Mo2Os2N (space group P6_3/mmc, no. 194) by vdW-DF-cx => density 15.39 g/cm³, energy above competing phases -22 meV/atom, states at Fermi level 0.56 per eV per atom
Ba4InO (130) surface (space group Cmcm, no. 63) by r2SCAN+rVV10 (remark: perhaps lowered by a distortion) => surface energy 0.5 J/m2
Hf3OS5 (space group Cm, no. 8) by r2SCAN+rVV10 => volume 21 Å³/atom
HfW3 (space group Immm, no. 71) by r²SCAN => volume 17 Å³/atom
AlBN2 (101) surface (space group I-42d, no. 122) by r²SCAN => surface energy 2.5 J/m2
BiMgCdAlTe2 (space group P3m1, no. 156) by r2SCAN+rVV10 => calculated band gap 0.8 eV
HgGaAlGeAs4 (space group P-42_1m, no. 113) by r²SCAN => shear modulus 39 GPa, Young's modulus 97 GPa
HfTa2ON4 (space group Cmcm, no. 63) by HSE06 => calculated band gap 2.7 eV
Ca2Al3Zr14N19 (space group P3m1, no. 156) by r²SCAN => density 6.16 g/cm³, energy above competing phases 35 meV/atom, cohesive energy 6.71 eV/atom, states at Fermi level 0.24 per eV per atom
PdSi2O5 (space group Pnma, no. 62) by HSE06 => energy of formation -2.3 eV/atom
ZrSnO4 (space group Pmmm) by HSE06 => calculated least direct gap 3.74 eV, calculated band gap with spin-orbit coupling 3.75 eV, density 6.11 g/cm³, energy above competing phases 33 meV/atom
BiW3Se6 (space group P-6m2, no. 187) by r²SCAN => net moment 0.0 μB/atom
Na3BeF5 (space group P-43m, no. 215) by r²SCAN => density 2.58 g/cm³, cohesive energy 4.41 eV/atom
Ti4SiN3 (space group R-3m) by r²SCAN => density 5.00 g/cm³, energy above competing phases 33 meV/atom, cohesive energy 6.34 eV/atom, states at Fermi level 0.38 per eV per atom
RbSb2O4(PO4) (space group C2/c, no. 15) by r²SCAN => energy of formation -1.9 eV/atom
T2-MgAl2C2 by r2SCANh => volume 11 Å³/atom; vs observed: volume 11.49 Å³/atom (298 K, diffraction)
BaSn2(OH)6 (space group R-3, no. 148) by r²SCAN => shear modulus 5 GPa, Young's modulus 13 GPa
MgNiPt2O6 (space group R3, no. 146), temperature: 300 by r2SCAN+U (remark: without scattering by spins) => lattice thermal conductivity in its best direction at 300 K by the Boltzmann equation in r2SCAN+U 24.25 W/(m K), mean lattice thermal conductivity with one isotope of each element at 300 K by the Boltzmann equation in r2SCAN+U 21.10 W/(m K), lattice thermal conductivity along a at 300 K by the Boltzmann equation in r2SCAN+U 24.25 W/(m K), lattice thermal conductivity along b at 300 K by the Boltzmann equation in r2SCAN+U 24.25 W/(m K), lattice thermal conductivity along c at 300 K by the Boltzmann equation in r2SCAN+U 14.10 W/(m K)
BaRe2O8 (space group Fddd) by r²SCAN => energy of formation -2.2 eV/atom
zirconium diiodide (ZrI2) (space group R-3m, no. 166), temperature: 600, bands: hse06, carriers: electrons, doping: 19 by perturbation theory (r2SCAN) => electronic permittivity, as AMSET was given it 11.4
KBa7Fe2Ti3Nb3O24 (space group R3m, no. 160) by PBEsol+U => least principal strain coefficient in a field along the polar axis 8.3 pC/N, largest coupling of a shear thickness vibration 25.4 %, largest transverse coefficient e31,f of a clamped film 5.21 C/m², largest harvesting figure e31,f²/ε 16.4 GPa
RhPO4 (space group Cmcm) by r²SCAN => net moment 0.0 μB/atom
tetragonal scheelite BVO (001) surface by r2SCAN+D4 => ionization energy 7.5 eV
PbV2O7 (space group Pa-3, no. 205) by r²SCAN => net moment 0.0 μB/atom